| compound | space group | case | method | remark | highest zone-center phonon [cm-1] | observed |
|---|---|---|---|---|---|---|
| Ta2LiNaS4 | No. 164 | - | DFT-PBEsol | without LO-TO splitting | 431 | - |
| Fe8Co2AlSn | I4/mmm | - | DFT-r2SCAN | without LO-TO splitting | 322 | - |
| Sn3P4 | P-43m | - | DFT-r2SCAN | without LO-TO splitting | 321 | - |
| MoIr2Cu | P4/mmm | - | PET-OMat-S (machine-learned potential) | without LO-TO splitting | 234 | - |
| magnesite (MgCO3) | No. 167 | uniaxially strained by -4.5% along [1-100] | DFT-PBEsol | without LO-TO splitting | 1469 | unstrained MgCO3 (R-3c): highest zone-centre phonon 1446 cm⁻¹ (single crystal, Raman) |
| NiPtHf2Ge2 | No. 115 | - | PET-OMat-S (machine-learned potential) | without LO-TO splitting | 225 | - |
| Al5W | No. 155 | uniaxially strained by +1.2% along [1-100] | EAM (force field) | doubtful: it relaxed to a cell whose proportions differ from the given one's by over 8%; without LO-TO splitting | 274 | - |
| AlV2C MAX phase | No. 194 | uniaxially strained by +3% along [1-100] | DFT-HSE06 | without LO-TO splitting | 719 | - |
| AlGa2BSb4 | No. 156 | - | PET-OMat-S (machine-learned potential) | without LO-TO splitting | 500 | - |
| ilmenite-type MgGeO3 | No. 148 | - | r2SCAN+D3(BJ) | without LO-TO splitting | 722 | highest zone-centre phonon 719 cm⁻¹ (powder, 293 K, Raman spectroscopy) |
| Sr3Li2Mg2P4 | P-3m1 | - | DFT-HSE06 | without LO-TO splitting | 422 | - |
| La3TeS2 | P-3m1 | - | DFT-HSE06 | without LO-TO splitting | 262 | - |
| CaAg2GeS4 | I222 | - | DFT-PBEsol | without LO-TO splitting | 382 | - |
| Ga3BP4 | No. 115 | +1.5% (001) biaxial strain | DFT-PBEsol | without LO-TO splitting | 624 | - |
| MgOF | No. 12 | - | SevenNet-0 (machine-learned potential) | without LO-TO splitting | 817 | - |
| CaSc2Pd3 | P4/mmm | - | DFT-HSE06 | without LO-TO splitting | 229 | - |